First-principles data

PET-OMat-S (machine-learned potential) run on S (sulfur) [Pm-3m], uniaxial ε_[111] = +1.5%, ε⊥ = 0 finished: elastic strain energy = 1.444 meV/atom, stress along the uniaxial loading direction (positive for tension) = 1.769 GPa
DFT (PBEsol) run on rutile (titanium dioxide) finished: mean atomic volume = 10.3 Å³ per atom [experimental value: volume = 10.39 Å³/atom (diffraction)]
SevenNet-l3i5 (machine-learned potential) run on PdNiGaAl [P4mm] (remark: doubtful: it relaxed to a cell whose proportions differ from the given one's by over 8%) finished: ΔHf = -0.62 eV/atom
PBE+U run on Sr2LuV2O7 [I4mm] finished: ΔHf = -3.08 eV/atom
PW91 run on GeSSe, atomically thin sheet (remark: doubtful) finished: ionization potential = 6.00 eV
HSE06@PBE run on BiTaO4 (bismuth tantalate) [Cmmm] finished: calculated Eg^dir = 3.067 eV [experimental value: BiTaO4 (P-1): band gap = 2.77 eV (powder, UV-visible diffuse reflectance)]
r2SCAN+rVV10 run on PtTe2 (platinum ditelluride) [P-3m1] finished: frequency of the lowest Γ-point optical mode (negative values denote imaginary frequencies) = 107.4 1/cm
DFT (PBEsol) run on W2MoSi6 [C222], ε_biax = +1.5% in the (100) plane finished: elastic strain energy = 9.399 meV/atom, mean in-plane normal stress in the tension-positive convention = 7.424 GPa
SevenNet-l3i5 (machine-learned potential) run on HfO2 [P42/nmc] finished: frequency of the lowest Γ-point optical mode (negative values denote imaginary frequencies) = 33.39 1/cm
vdW-DF-C09 run on In3GaSbBi3 [Pmm2], uniaxially strained by +1% along [100] finished: mean atomic volume = 28.7 Å³ per atom
CHGNet 0.3.0 (machine-learned potential) run on MgZnSiO4 [C2/m], -2% uniaxial strain along [010] finished: elastic strain energy = 0.263 meV/atom, stress along the uniaxial loading direction (positive for tension) = -0.790 GPa
DFT-LDA run on Sn2S3Se [P3m1] finished: calculated Eg^dir = 0.877 eV
r2SCAN meta-GGA run on Mg2Zn3O5 [R3m] finished: average electron effective mass = 0.26 m0
SevenNet-0 (machine-learned potential) run on orthorhombic indium monosulfide (remark: doubtful: it relaxed to a cell whose proportions differ from the given one's by over 8%) finished: frequency of the lowest Γ-point optical mode (negative values denote imaginary frequencies) = 28.19 1/cm
DFT (PBEsol) run on L12 MgAg3 [Pm-3m], +1.5% biaxial strain in the (001) plane finished: electronic density of states near the Fermi level (within about 0.2 eV) = 0.289 states/eV per atom, average electron speed at the Fermi level = 12.14 10⁵ m/s, mean in-plane normal stress in the tension-positive convention = 1.434 GPa
rSCAN run on ScMg2Se3F [P-6m2], +3% equibiaxial strain in (0001), other strain components zero finished: elastic strain energy = 20.12 meV/atom, mean in-plane normal stress in the tension-positive convention = 5.561 GPa
PBE0 run on TiWO5 [I4mm] finished: calculated band gap = 2.73 eV
PET-OMat-S (machine-learned potential) run on Cr2W3N5 [P-6m2] finished: isotropic shear modulus μ (Hill approximation) = 89.33 GPa, VRH Young's modulus = 237.6 GPa, C11 = 460.0 GPa, C12 = 119.3 GPa, C13 = 91.93 GPa, C33 = 570.0 GPa
DFT-LDA run on Li8CoO6 [P63cm] finished: net magnetization = 0.33 Bohr magnetons per atom
PBE+D3(BJ) run on Si5GeN8 [Cc], under +6.75% shear between [001] and [010] finished: calculated band gap = 4.15 eV
SCAN run on Cu6AlGe [Pmm2] (remark: doubtful: it includes the strain energy of another functional's geometry) finished: ΔHf = -0.14 eV/atom
DFT (PBEsol) run on Ga4AlP5 [R3m] finished: frequency of the lowest Γ-point optical mode (negative values denote imaginary frequencies) = 58.07 1/cm
MACE-MPA-0 (machine-learned potential) run on AuTlTe2 [I-4m2], ε_biax = -2.25% in the (001) plane finished: elastic strain energy = 0.680 meV/atom, mean in-plane normal stress in the tension-positive convention = -0.128 GPa
r2SCAN+D3(BJ) run on Hf3ZrSe8 [P-1] finished: ΔHf = -1.57 eV/atom
r2SCAN meta-GGA run on AgTl [P4/mmm] (remark: doubtful: it relaxed to a cell whose proportions differ from the given one's by over 8%) finished: mean atomic volume = 22.9 Å³ per atom
AM05 run on Co3Ni4Cu3 [P3m1], ε_biax = +2% in the (0001) plane finished: net magnetization = 0.70 Bohr magnetons per atom
DFT (PBEsol) run on PtIrAlAs [Pmn21] finished: electronic density of states near the Fermi level (within about 0.2 eV) = 0.250 states/eV per atom
SevenNet-0 (machine-learned potential) run on Rb3PBr6 [Fm-3m] (remark: without LO-TO splitting) finished: highest optical phonon frequency at Γ = 238 1/cm
DFT (PBEsol) run on Y3GaN4 [Cmmm] finished: calculated band gap = 0.52 eV
DFT (PBEsol) run on Hf3TiW8 [R3m], uniaxially strained by -0.8% along [0001] finished: mean atomic volume = 17.7 Å³ per atom
DFT (PBEsol) run on Ba2TiSnO6 [P4/mmm] finished: calculated Eg^dir = 2.065 eV
rev-vdW-DF2 run on Ga2B2N3P [Pmm2] finished: electronic density of states near the Fermi level (within about 0.2 eV) = 0.205 states/eV per atom